Calculated properties

According to PET-OMat-S (machine-learned potential), PtPdSi2 (Pmc21) (+3% biaxial strain in the (001) plane) has a volume per atom of 15.6 A^3/atom.

According to PET-OMat-S (machine-learned potential), TaSi2CGe2 (P3m1) (remark: without LO-TO splitting) has a highest-frequency Γ mode without LO–TO splitting of 690 1/cm.

At the optB88-vdW level, Zr2N2ClBr (Pmm2) (remark: doubtful) shows an electron band mass of 0.50 mₑ.

At the WC level, CdVO3 (Cmcm) shows a largest atomic spin magnetic moment of 0.682 μB.

According to r2SCAN+D3(BJ), YI (P-3m1) has a stiffness matrix element C13 of 8.77 GPa, a stiffness matrix element C33 of 37.73 GPa, a stiffness matrix element C44 of 6.62 GPa and a Hill-averaged Poisson ratio of 0.358.

At the vdW-DF2 level, MgCdSe2 (P3m1) (on the lattice of MgZnSe2) shows a shear modulus (VRH average) of 12.30 GPa, a Hill Young's modulus E_H of 34.58 GPa, a stiffness matrix element C11 of 79.40 GPa, a stiffness matrix element C12 of 55.99 GPa and a stiffness matrix element C13 of 47.23 GPa.

According to WC, La5YO9 (R3) has a formation energy per atom of -3.59 eV atom⁻¹.

According to TPSS, MgPbS2 (P-4m2) has a theoretical minimum direct band gap of 2.068 eV.

At the DFT (PBE) level, potassium metathioborate (KBS2) (R3m) (remark: doubtful) shows a hole eff. mass (directional harmonic avg.) of 0.845 mₑ.

At the DFT (PBEsol) level, Pt3In2 (P63/mmc) (-0.75% strain applied along the [0001] axis) shows a volume per atom of 18.4 A^3/atom.

At the EAM (force field) level, NiAgCu2 (I-4m2) (-1.2% uniaxial strain along [110]) shows a volume per atom of 13.3 A^3/atom.

According to SevenNet-l3i5 (machine-learned potential), Mg2InPO2 (I4/mmm) has a formation energy per atom of -1.53 eV atom⁻¹.

According to GW (G0W0 from PBE), HfSnO4 (P-4m2) has a theoretical bandgap of 2.85 eV.

At the SCAN level, TaWMoAsP2 (Cm) shows an electronic DOS in a window of about ±0.4 eV centered on the Fermi energy of 0.389 states/eV per atom.

At the r2SCAN meta-GGA level, TiHfSi (P63/mmc) ((0001) biaxial strain, ε = +1.2%) (remark: doubtful) shows an electronic DOS in a window of about ±0.2 eV centered on the Fermi energy of 0.294 states/eV per atom.

According to DFT (PBEsol), Mo6Al7 (R-3m) has an a-axis length of 5.011 Å, a unit-cell parameter c of 26.30 Å, a crystal density of 6.661 g cm⁻³, a ⟨d_NN⟩ of 2.535 Å, a minimum first-shell distance around Al of 2.471 Å and a longest Al bond length in the first coordination shell of 2.980 Å.

According to r2SCAN meta-GGA, TaNbRu5Co (Pmm2) has a magnetic moment of 0.12 Bohr magnetons per atom.

At the DFT (PBE) level, a two-dimensional crystal of VCrCl6 (uniaxial strain ε_yy = -0.5%, y in-plane and ⊥ shortest lattice vector) shows a largest atomic spin magnetic moment of 3.016 μB.

At the PET-OMat-S (machine-learned potential) level, K6MnCl8 (Fm-3m) (remark: without LO-TO splitting) shows a highest-frequency Γ mode without LO–TO splitting of 186 1/cm.

At the DFT (PBEsol) level, GeZrO4 (P-4m2) (remark: doubtful) shows a hole eff. mass (directional harmonic avg.) of 1.517 mₑ.

According to PBE+D3(BJ), VWSe2Te2 (P3m1) has a magnetic moment of 0.14 Bohr magnetons per atom.

According to SevenNet-l3i5 (machine-learned potential), Ta3V3C2N (P3) has a K_0 of 256 GPa.

At the PET-OMat-S (machine-learned potential) level, PdIrSi (Amm2) (remark: without LO-TO splitting) shows a highest-frequency Γ mode without LO–TO splitting of 415 1/cm.

At the MACE-MPA-0 (machine-learned potential) level, a sheet of Sn2S3Se shows a formation energy per atom of -0.37 eV atom⁻¹.

At the r2SCAN+D3(BJ)-ATM level, calcium oxide (CaO) ((001) biaxial strain, ε = +3%) shows a frequency of the lowest Γ-point optical mode (negative values denote imaginary frequencies) of 218.0 1/cm and an average high-frequency dielectric constant of 3.506. Experimentally, unstrained CaO (Fm-3m) has an electronic permittivity of 3.28 (square of refractive index, labelled sodium D line).

According to DFT (PBEsol), MgTiGeO5 (Amm2) ((100) biaxial strain, ε = +4.5%) has a ΔE vs. the undeformed cell of 44.30 meV atom⁻¹ and a mean in-plane stress σ_∥ (positive = tensile) of 13.16 GPa.

According to MS2, rock-salt lanthanum monosulfide has a volume per atom of 25.1 A^3/atom. Experimentally, it has a volume of 25.08 Å³/atom (diffraction).

According to SevenNet-l3i5 (machine-learned potential), LiVF4 (I41md) ((100) biaxial strain, ε = +1.2%) has a ΔE vs. the undeformed cell of 1.314 meV atom⁻¹ and a mean in-plane stress σ_∥ (positive = tensile) of 1.496 GPa.

According to DFT (PBEsol), SnGe3Si2N8 (Pm) (remark: doubtful) has a formation energy per atom of -0.42 eV atom⁻¹.

According to PBE+D3(BJ), Be4TeO7 (F-43m) has a formation energy per atom of -2.17 eV atom⁻¹.

At the MACE-MPA-0 (machine-learned potential) level, lead indium niobate (Pb2InNbO6) (P4/mmm) shows a volume per atom of 14.4 A^3/atom.

At the DFT (PBE) level, 3R-CaSi2 (R-3m) (remark: doubtful: it includes the strain energy of another functional's geometry) shows a formation energy per atom of -0.38 eV atom⁻¹. As measured, CaSi2 (C12, R-3m) has a formation enthalpy of -151 kJ/mol (298 K).